First-principles data

Task: estimate the rSCAN result for SnSi3C2Ge2 (Pmm2) (+0.8% (001) biaxial strain).
Answer: density of states within about 0.2 eV of the Fermi energy 0.252 states/eV per atom

Q: What does EAM (force field) give for FeAu2Ni (P4/mmm)?
A: The min. optical phonon freq. at Γ (imag. as negative) is 69.95 1/cm.

Q: What does PET-OMat-S (machine-learned potential) give for AgNiP (Pnma)?
A: The mean atomic volume is 14.1 Å3/atom.

Q: What does PW91 give for Mg2ZnO3 (I4/mmm) (shear strain of +4.5% between the [001] and [110] directions)?
A: The theoretical smallest valence-to-conduction band gap at the same k-point is 3.272 eV.

Q: What does PBE give for La5Sb3 (P6_3/mcm)?
A: The ΔEf is -1.01 eV atom⁻¹.
Experiment gives it a formation enthalpy of -853.7 kJ/mol (300 K, direct-reaction isoperibol calorimetry).

Q: What does SevenNet-0 (machine-learned potential) give for Co3NiCu (R3m) (-0.8% [0001] uniaxial strain)?
A: The E_strained − E_unstrained is 0.491 meV atom⁻¹ and the uniaxial tensile stress (negative in compression) is -1.765 GPa.

Task: estimate the r²SCAN result for PbHgF3 (R3c).
Answer: mean atomic volume 17.4 Å3/atom

Task: estimate the PBE+D3(BJ) result for MoPtS4 (P-6m2).
Answer: density of states within about 0.2 eV of the Fermi energy 0.542 states/eV per atom